Calculated properties

crystal & space group & system & experiment & method & remark & result \\
\hline
SnGe8Si3 & Pmm2 & - & - & HSEsol & - & calculated E$_g$^dir 0.598 eV; harmonic mean of the directional hole effective masses 0.124 m0 \\
tetragonal zinc indium selenide (ZnIn$_2$Se$_4$) & P$\bar{4}$2m, tetragonal & - & ZnIn2Se4 (phase not stated): smallest direct gap = 2.0 eV & PBEsol & - & calculated E$_g$^dir 0.886 eV \\
CuAu-I ordered In$_{0.5}$Ga$_{0.5}$As & - & uniaxial strain ∥ [001]: +3% & unstrained In0.5Ga0.5As (alloy, F-43m): band gap = 0.81 eV & MS2 & doubtful: the gap is so narrow that the bands may be crossed or inverted & calculated E$_g$^dir 0.117 eV \\
stannite Cu$_2$HgGeS$_4$ & I$\bar{4}$2m, tetragonal & - & Cu2HgGeS4 (high-temperature orthorhombic, Pmn21): band gap = 1.6 eV & PBE0 & - & calculated E$_g$^dir 1.881 eV \\
hexagonal barium fluoride (BaF$_2$) & P6$_3$/mmc, hexagonal & - & BaF2 (fluorite, Fm-3m): smallest direct gap = 11.0 eV (single crystal, Γ15-Γ1 interband transition, above exciton peak, reflection spectra) & HSE06 & - & calculated E$_g$^dir 8.138 eV \\
hexagonal ordered InTe$_{0.5}$Se$_{0.5}$ & P$\bar{6}$m2, hexagonal & - & - & HSE06+D3 & - & calculated E$_g$^dir 0.717 eV \\
tetragonal Cd$_3$SnSe$_4$ & I$\bar{4}$2m, tetragonal & - & - & PBEsol & - & calculated E$_g$^dir 1.479 eV \\
BaAu2O4 & I41/a & +2.4% uniaxial strain along [001], other dimensions held & - & PBE0 & - & calculated E$_g$^dir 3.668 eV \\
BiSeBr & P63mc & +2.25% biaxial strain in the (0001) plane & BiSeBr (Pnma): smallest direct gap = 1.54 eV (film, room-temperature photoluminescence peak) & RS-DDH+SOC & - & calculated E$_g$^dir 1.152 eV \\
rhombohedral BaMg$_2$As$_2$O$_8$ & R$\bar{3}$, rhombohedral & - & - & DD-r²SCANH & - & calculated E$_g$^dir 7.713 eV \\
monoclinic zinc molybdate & - & uniaxial strain ∥ [001]: -1.5% & ZnMoO4 (P2/c): optical gap = 3.17 eV (at an unstated temperature, by optical absorption, on a powder of microcrystals) & HSE06 & - & calculated E$_g$^dir 3.816 eV; strain energy E$_s$ 1.320 meV/atom; uniaxial stress (tension positive) -2.695 GPa \\
orthorhombic silicon carbide (SiC) & Pnnm, orthorhombic & - & SiC (cubic, F-43m): smallest direct gap = 6.0 eV (300 K) & GW (G0W0 from HSE06) & - & calculated E$_g$^dir 2.821 eV \\
monoclinic ordered In$_{0.25}$Al$_{0.5}$Ga$_{0.25}$P$_{0.5}$Sb$_{0.5}$ & Pm, monoclinic & using the InAl$_2$GaAs$_2$Sb$_2$ cell parameters & - & PBEsol & doubtful: the gap is so narrow that the bands may be crossed or inverted & calculated E$_g$^dir 0.057 eV \\
orthorhombic ordered PbSbO$_2$Br$_{0.5}$Cl$_{0.5}$ & Amm2, orthorhombic & - & - & sX-LDA & - & calculated E$_g$^dir 2.529 eV \\
rhombohedral Pb$_3$CdS$_2$Se$_2$ & R3m, rhombohedral & uniaxial strain ∥ [11$\bar{2}$0]: -3% & - & HSE06 & - & calculated E$_g$^dir 1.255 eV; strain energy E$_s$ 0.813 meV/atom; uniaxial stress (tension positive) -1.090 GPa \\
wurtzite beryllium sulphide & P6$_3$mc, hexagonal & 4.5 GPa & - & TPSS & - & calculated E$_g$^dir 5.400 eV \\
rhombohedral LiLuC$_2$O$_6$ & R$\bar{3}$, rhombohedral & - & - & LDA & - & calculated E$_g$^dir 4.896 eV \\
NaBO2 & Cmc21 & +3% uniaxial strain along [010] & - & HSE06 & - & calculated E$_g$^dir 6.007 eV; strain energy E$_s$ 2.335 meV/atom; uniaxial stress (tension positive) 2.023 GPa \\
rhombohedral Sc$_2$YAlO$_6$ & R$\bar{3}$, rhombohedral & - & - & WC & - & calculated E$_g$^dir 4.565 eV \\
orthorhombic Al$_3$P$_2$Sb & Imm2, orthorhombic & - & - & HSE03 & - & calculated E$_g$^dir 1.132 eV \\
trigonal ordered Mg$_{0.5}$Cd$_{0.5}$S$_{0.5}$Se$_{0.5}$ & P3m1, trigonal & 1 GPa & - & TASK & - & calculated E$_g$^dir 2.829 eV \\
orthorhombic KAlSeTe & I2$_1$2$_1$2$_1$, orthorhombic & - & - & DD-r²SCANH & - & calculated E$_g$^dir 4.180 eV \\
MoN2 & P63/mmc & at 5 GPa & - & LDA & - & calculated E$_g$^dir 1.289 eV \\
tetragonal strontium orthosilicate (Sr$_2$SiO$_4$) & I4/mmm, tetragonal & using the Ca$_2$SiO$_4$ cell parameters & - & DD-RSH-CAM & - & calculated E$_g$^dir 7.849 eV \\
tetragonal Ba$_5$Bi$_2$OSe & P4/mmm, tetragonal & using the Ba$_5$Bi$_2$OTe cell parameters & - & SCAN0 & - & calculated E$_g$^dir 1.843 eV \\
trigonal Pb$_2$MgI$_6$ & P$\bar{3}$1m, trigonal & - & - & DSH & - & calculated E$_g$^dir 3.858 eV \\
orthorhombic lead monoxide (PbO) & Pmn2$_1$, orthorhombic & - & PbO (P4/nmm): smallest direct gap = 2.84 eV (300 K, optical absorption) & evGW@r²SCAN & - & calculated E$_g$^dir 2.520 eV \\
α-silicon nitride & - & under +2.25% shear between [0001] and [11$\bar{2}$0] & unstrained Si3N4 (P31c): optical gap = 5.6 eV (powder, diffuse reflectance edge) & HSE06 & - & calculated E$_g$^dir 6.158 eV \\
InGa3Al3Sb7 & R3m & - & - & HSE06 & - & calculated E$_g$^dir 0.655 eV \\
rhombohedral Pb$_2$Sb$_2$STe$_4$ & R3m, rhombohedral & - & - & r²SCAN+rVV10 & - & calculated E$_g$^dir 0.324 eV \\
In3AlP2Sb2 & Cmm2 & - & - & LDA & doubtful: the gap is so narrow that the bands may be crossed or inverted & calculated E$_g$^dir 0.126 eV \\
rhombohedral Ca₄As₂BrI & R3̄m, No. 166 & +1.5% shear, axes [112̄0] and [11̄00] & - & HSE06 & - & calculated E$_g$^dir 2.390 eV \\